DFT results

[PET-MAD-S 1.6 (machine-learned potential)] Ba3Mg2Hf3Sb10 [#38]: atomic volume = 28 Å³ per atom
[GLLB-SC] SiGeSeS3 [#1]: effective mass of electrons = 0.75 mₑ
[PET-MAD-S 1.6 (machine-learned potential)] HfZrTi2O8 [#35], under uniaxial strain of +1% in the [100] direction, other dimensions fixed: elastic strain energy = 1.564 meV atom⁻¹, applied uniaxial stress (σ > 0 for tension) = 4.275 GPa
[PBE+D3] Li4ZnCd3As4 [P-43m] (remark: doubtful: the gap is so narrow that the bands may be crossed or inverted): computed lowest direct bandgap = 0.139 eV
[rev-vdW-DF2] SnPtS2Se2 [P3m1] (remark: doubtful: the gap is so narrow that the bands may be crossed or inverted): computed bandgap = 0.1 eV
[PBEsol] SrClI [#216]: formation energy = -2.1 eV/atom
[LDA] GaAlO3 [R32], +1% biaxial strain in the (0001) plane: atomic volume = 9 Å³ per atom
[PBE+D3+SOC] trigonal Se [#152], +2% strain applied along the [11-20] axis (remark: doubtful: it relaxed to a cell whose proportions differ from the given one's by over 8%): computed lowest direct bandgap = 0.331 eV; vs measured: unstrained Se (P3221): smallest direct gap 1.95 eV (at an unstated temperature)
[PBE] BaSrHfSnO6 [#84]: atomic volume = 14 Å³ per atom
[PBEsol] Ag2Cu2Al [#160], biaxially strained by +0.8% in the (0001) plane: a = 2.802 Å, c = 32.05 Å, density ρ = 8.453 g/cc, average nearest-neighbor distance = 2.603 Å, shortest Cu–neighbor distance in the first coordination shell = 2.506 Å, longest Cu–X distance (X = first-shell neighbor) = 2.802 Å
[PBE] Y3NiB5C2 [Cmcm]: maximum local spin moment = 0.000 μ_B
[RPBE] ordered Hf0.4Ti0.6N [#166], biaxially strained by +2% in the (0001) plane: density of electronic states g(E) within roughly 0.2 eV on either side of the Fermi level = 0.400 states/eV per atom
[r2SCAN] GeSnO4 [P21/c]: atomic volume = 11 Å³ per atom
[PET-MAD-S 1.6 (machine-learned potential)] In2WO6 [#136], +2% biaxial strain parallel to (001), zero out-of-plane strain: lowest zone-centre optic mode frequency (negative when imaginary) = 62.10 cm-1
[PBEsol+D3(BJ)] ZnGeSe3, nanosheet: density of electronic states g(E) within roughly 0.2 eV on either side of the Fermi level = 0.317 states/eV per atom
[PBE] MgMnZnN3 [#9], alternating spin-up and spin-down (001) planes: maximum local spin moment = 1.195 μ_B, energy relative to the FM-initialized state = 41.09 meV per Mn atom
[PBE] GeSb2Se2Te2, nanosheet, +1.2% in-plane biaxial strain (remark: doubtful): VBM depth below vacuum = 4.4 eV
[LAK] WSnS2Te2 [Imm2]: computed bandgap = 0.0 eV
[PBEsol] HfTiV2O8 [#21], biaxially strained by -0.5% in the (010) plane: a = 5.323 Å, lattice constant b = 9.773 Å, c = 5.329 Å, density ρ = 5.466 g/cc, average nearest-neighbor distance = 1.910 Å, shortest Hf–neighbor distance in the first coordination shell = 2.009 Å
[r2SCAN] La2LuAlO6 [C2/m]: m_h* (harmonic average over directions) = 1.381 mₑ
[PBEsol] CuCrO2 [#12], +0.8% strain applied along the [001] axis: longest O–X distance (X = first-shell neighbor) = 1.974 Å, mean transverse normal strain = -0.340 %
[PBE+D3(BJ)] InSb3Se2Te4 [#8] (remark: doubtful: it includes the strain energy of another functional's geometry): formation energy = -0.2 eV/atom
[PBE] Hf2NbCr2C5 [#160], alternating spin-up and spin-down (10-10) planes (remark: doubtful): density of electronic states g(E) within roughly 0.4 eV on either side of the Fermi level = 0.594 states/eV per atom, maximum local spin moment = 0.018 μ_B, energy relative to the FM-initialized state = 134.4 meV per Cr atom
[LDA] MnNi3 [#221], biaxially strained by -0.8% in the (110) plane: N(E_F) = 1.510 states/eV per atom, average v_F = 1.922 10⁵ m/s, electron spin polarization in an energy window around E_F = 24.59 %, maximum local spin moment = 2.681 μ_B, elastic strain energy = 1.851 meV atom⁻¹, average in-plane stress (tensile positive) = -3.653 GPa; vs measured: unstrained MnNi3 (Pm-3m): ordered moment 3.18 μB (for Mn, ordered alloy, average Mn moment)
[RPBE] wurtzite GaN, [0001]–[11-20] shear strain: +5.4%: computed lowest direct bandgap = 1.477 eV; vs measured: unstrained GaN (wurtzite, P63mc): band gap 3.4 eV (at Γ)
[PBEsol] W3SnS7Se [#156], using the W3VS7Se cell parameters: computed bandgap = 0.0 eV
[SevenNet-l3i5 (machine-learned potential)] ZnAl2O4 [#227], using the ZnGa2O4 cell parameters: compression modulus = 127 GPa; vs measured: unstrained ZnAl2O4 (gahnite, Fd-3m): bulk modulus 201.7 GPa (powder, isothermal, third-order Birch-Murnaghan, unusually high K' = 7.62)
[PBE+D3(BJ)] Ba2CaSnH8 [#99]: formation energy = -0.4 eV/atom
[PBE] Ni3Ag3Sn2 [#6], biaxially strained by +2.4% in the (001) plane: a = 5.497 Å, lattice constant b = 4.502 Å, c = 5.410 Å, density ρ = 9.162 g/cc, average nearest-neighbor distance = 2.635 Å, shortest Ni–neighbor distance in the first coordination shell = 2.558 Å
[HSE06@PBE] ordered Hf0.5Zr0.5O2 [#7], biaxially strained by +0.75% in the (010) plane: computed bandgap = 5.9 eV
[PBE] CaCd2As2 [#164], biaxially strained by -1% in the (0001) plane: computed lowest direct bandgap = 0.224 eV
[PBEsol] HfNb3O8 [#111]: density of electronic states g(E) within roughly 0.4 eV on either side of the Fermi level = 0.739 states/eV per atom